First-principles data

formula, symmetry, case, theory, result, experiment
BaLa, "P-6m2, No. 187", -, GAM, mean atomic volume 51.1 Å3/atom, -
PtPdTe4, "P21/c, No. 14", -, HSE, computed bandgap 0.00 eV, -
Ru4Zn2GaGe, "P4/mmm, No. 123", -, LDA (VWN), density of states N(E) averaged over approximately EF ± 0.2 eV 1.081 states/eV per atom, -
YCu3Ga2, Cmmm, -, r²SCAN, EPC constant λ 0.349; mean free path of electrons at 300 K 10.33 nm, -
Cs2SrMnBr6, "P-3m1, No. 164", -, GGA-PBEsol, magnetic moment 0.50 Bohr magnetons per atom, -
yttrium niobate (YNbO4), "P2/c, No. 13", uniaxially strained by -2.4% along [100], HISS, computed bandgap 5.92 eV, "unstrained YNbO4 (monoclinic fergusonite, C2/c): band gap 4.56 eV (powder, 300 K, diffuse reflectance)"
ScCu4Sn, F-43m, -, GAM, mean atomic volume 15.5 Å3/atom, -
Sn3PbSi2, "Imm2, No. 44", (100) in-plane biaxial strain of +1.2%, GGA-PBEsol, density of states N(E) averaged over approximately EF ± 0.2 eV 0.115 states/eV per atom; elastic strain energy 2.341 meV per atom; mean in-plane normal stress in the tension-positive convention 0.990 GPa, -
Mg3Zn3S5Se, "P3m1, No. 156", -, PET-OMAD-S (machine-learned potential), elastic constant C44 17.26 GPa; Poisson's ratio (Hill) 0.343; polycrystalline longitudinal sound velocity 5.273 km s⁻¹; transverse acoustic velocity vT in polycrystalline form 2.578 km s⁻¹; θD from the mean sound velocity 310.6 K, -
MgAg4Zn2Ga, "P4/mmm, No. 123", -, r²SCAN+SOC, density of states N(E) averaged over approximately EF ± 0.2 eV 0.231 states/eV per atom, -
NbIrSi, F-43m, -, PBE0+SOC, computed bandgap 1.79 eV, -
SrCu3O4, "Cmmm, No. 65", uniaxially strained by -1.5% along [010], r²SCAN, mean atomic volume 13.2 Å3/atom, -